Simulation summary

Q: What does LAK give for beta′-AgZn (Pm-3m) ((001) plane strained biaxially by -2.25%)?
A: The volume is 17 Å³/atom.
As measured, unstrained AgZn (Pm-3m) has a volume of 15.72 Å³/atom (diffraction).

Q: What does GFN1-xTB (tight binding) give for SiGe (Ama2) (uniaxial [010] strain of -1%) (remark: without LO-TO splitting)?
A: The top optical phonon is 433 cm-1.
Experimentally, Si0.5Ge0.5 (diamond-type random alloy, Fd-3m) has a highest zone-centre phonon of 490 cm⁻¹ (film, 300 K, Raman scattering).

Task: estimate the DFT (LDA) result for SrNbSbS6 (P312) (uniaxial [0001] strain of +3%).
Answer: volume 24 Å³/atom

Q: What does PBE0@PBE give for GaAl2BN4 (P3m1)?
A: The calculated smallest direct gap is 5.504 eV.

Task: estimate the DFT-PBEsol result for AuSbSn2 (P-3m1).
Answer: volume 26 Å³/atom

Task: estimate the MACE-MPA-0 (machine-learned potential) result for a two-dimensional structure of NbSe2.
Answer: energy of formation -0.9 eV/atom

Q: What does DFT (LDA) give for a two-dimensional structure of VMoSeTe3?
A: The density of states within about 0.2 eV of the Fermi level is 0.835 states/eV per atom and the largest spin moment on one atom is 0.000 μB.

Q: What does DFT-PBEsol give for MgHfO3 (Pnma)?
A: The calculated smallest direct gap is 4.489 eV.

Task: estimate the DFT-PBE result for Pb2ZrTiO6 (R3m).
Answer: energy relative to the Amm2 structure -1.78 meV/atom

Q: What does DFT-PBE give for CuCo4Ni3 (P-4m2)?
A: The net moment is 1.1 μB/atom.

Task: estimate the DFT-r2SCAN result for alpha-quartz SiO2 (P3221) (under 1.5 GPa pressure) (remark: without LO-TO splitting).
Answer: top optical phonon 1159 cm-1
As measured, SiO2 (P3221) at ambient pressure has a highest zone-centre phonon of 1157 cm⁻¹ (1.5 K, infrared reflectivity fit).

Task: estimate the DFT-PBEsol result for AgS (F-43m).
Answer: density of states within about 0.2 eV of the Fermi level 0.858 states/eV per atom, mean Fermi velocity 4.959 10⁵ m/s, shear modulus (Hill average) 4.72 GPa, Young's modulus (Hill average) 13.87 GPa, elastic constant C11 75.16 GPa and elastic constant C12 71.45 GPa